crystal, symmetry, system, measured, functional, remark, result
ordered K₀.₅Li₀.₅Ti₂O₄, F4̄3m, "neutral vacancy on the O sublattice (V_O) (4-fold site), 28-atom supercell, referenced to the pure elements", -, DFT-PBE, -, defect formation enthalpy ΔHf 5.84 eV
ordered Mg₀.₃₇₅Zn₀.₆₂₅Te, Pmm2, "neutral vacancy on the Zn sublattice (V_Zn) (site 1 of 3), simulation box of 32 atoms", -, DFT-PBEsol, doubtful, net spin magnetisation per cell 0.405 μ_B; largest atomic spin magnetic moment 0.046 μ_B
Nb₂CN (112̄0) surface, R3̄m, 9.4 Å thick, -, PET-OMAD-S (machine-learned potential), -, surface energy 2.81 J m-2
PtHfSi, Pnma, -, "a = 6.549, b = 3.883, c = 7.506 Å (diffraction, on the paper's own axes)", DFT-PBE, -, cell parameter a 6.605 Å; lattice constant b 3.909 Å; unit-cell edge length c 7.586 Å; D_calc 13.62 g/cc; nearest-neighbor distance averaged over all atoms 2.575 Å; minimum interatomic distance 2.488 Å
Ga₃Ta₂, P4/m, -, -, PET-OMat-S (machine-learned potential), without LO-TO splitting, top zone-centre optical mode 231 cm-1
Bi₂AgLiO₆, R3, -, -, SevenNet-l3i5 (machine-learned potential), -, Voigt–Reuss–Hill shear modulus 10.80 GPa; Young's modulus E in the Hill approximation 30.70 GPa; maximum zone-centre phonon frequency ω_max of the modelled cell 487.1 cm-1; Poisson's ratio (Hill) 0.421
AlN (aluminium nitride), -, "(112̄0) surface plane, 7.8 Å thick", AlN (P63mc): electron affinity 1.9 eV, HSE06@PBE, -, EA 2.61 eV
Cr₂VCs₃F₁₂, Amm2, -, -, DFT-PBEsol, -, magnetic moment 0.44 μB/atom
ZrGeO4, I41/a, "(001) surface, 10.7 Å film", -, optB88-vdW, -, EA 4.07 eV
SnMoS4, P-6m2, "Cu substituting for Sn, 1 in 4", -, PBE+D3(BJ), -, cell parameter a 3.315 Å; unit-cell edge length c 11.80 Å; average distance from the dopant site to its 6 nearest neighbors 2.426 Å; change in average atomic volume -3.573 %
NbHfC₂ (112̄0) surface, R3̄m, 4.8 Å thick, -, rev-vdW-DF2, -, workfunction 4.08 eV
Nb4WCN4, P3m1, "S substituting for C, 1 in 4", -, DFT-PBEsol, -, substitution energy -0.31 eV
NiSbS, P213, "(001) surface, 5.9 Å film", -, DFT-r2SCAN, -, nearest-neighbor distance averaged over all atoms 2.342 Å; film thickness (nucleus to nucleus) 4.485 Å; minimum interatomic distance 2.218 Å
Hf3Sb, P63/mmc, "(0001) surface, 10.3 Å film", -, DFT-PBE, -, density of states within about 0.2 eV of the Fermi energy 0.750 states/eV per atom
ZnBe₃O₄ (010) surface, Amm2, 6.8 Å thick, -, DFT-PBE, -, VBM depth below vacuum 4.38 eV
gamma-TaNO (110) surface, -, 7.4 Å thick, -, MACE-MPA-0 (machine-learned potential), -, surface energy 0.78 J m-2
ordered SrHf₀.₅Zr₀.₅O₃, I4/m, -, -, HSE06@PBE, -, calculated energy band gap 5.77 eV
ordered Cd₀.₅Zn₀.₅Te (112̄0) surface, P3m1, 4.5 Å thick, -, PBE+D4, -, surface energy 0.31 J m-2
SnPtS2Se2, C2/m, "sheet, 1 layer", -, PBE+D3(BJ), -, ΔEf -0.32 eV/atom
NiPd₂PtSiGe₃, Pm, -, -, DFT-PBE, doubtful: it includes the strain energy of another functional's geometry, ΔEf -0.43 eV/atom
α-Fe2O3, R-3c, -, "ordered moment 5 μB (α, corundum, for Fe, approximate, neutron diffraction)", DFT-HSE06, -, largest atomic spin magnetic moment 4.263 μ_B
GaIn₅Se₆, Cm, "freestanding sheet, 1L", -, DFT (LDA), doubtful, VBM depth below vacuum 5.83 eV
ordered CdTe₀.₅S₀.₅, P4̄m2, -, -, DFT-PBE, -, bulk modulus B 43 GPa
FeNiB2, Pmc21, "(010) surface, 11.7 Å film", -, DFT-r2SCAN, doubtful, workfunction 5.17 eV